{"formula": "NaCl-type thorium monosulfide", "xc": "vdW-DF-cx", "volume [A^3/atom]": 23, "experimental value": "volume 22.93 Å³/atom (diffraction)"}
{"formula": "corundum-type Ti2O3", "sg": "R-3c", "xc": "optB88-vdW", "formation energy [eV/atom]": -3.2, "experimental value": "formation enthalpy -1537 kJ/mol (corundum)"}
{"formula": "C14 NbMn2", "xc": "RPBE", "cell length a [Å]": 4.860, "lattice parameter c [Å]": 7.992, "experimental value": "a = 4.88, c = 7.98 Å (C14)"}
{"formula": "rhombohedral silver tantalate", "sg": "R3c", "xc": "HSEsol", "formation energy [eV/atom]": -2.1}
{"formula": "Ti2InC", "sg": "P63/mmc", "xc": "r²SCAN+D3", "cell length a [Å]": 3.115, "lattice parameter c [Å]": 14.050, "experimental value": "a = 3.134, c = 14.077 Å (polycrystal, X-ray diffraction)"}
{"formula": "chalcostibite copper antimony disulfide", "xc": "HSE06+D3", "formation energy [eV/atom]": -0.3, "experimental value": "formation enthalpy -126.9 kJ/mol (powder, 298 K, EMF with a Cu+ solid electrolyte)"}
{"formula": "tetragonal diiron boride", "xc": "vdW-DF2", "spin magnetic moment of Fe [μ_B]": 1.95, "experimental value": "ordered moment 1.9 μB (tetragonal CuAl2-type, for Fe)"}
{"formula": "tetragonal barium molybdate", "xc": "r²SCAN0", "static ε_r": 9, "experimental value": "static permittivity 9.3 (ceramic, microwave frequency)"}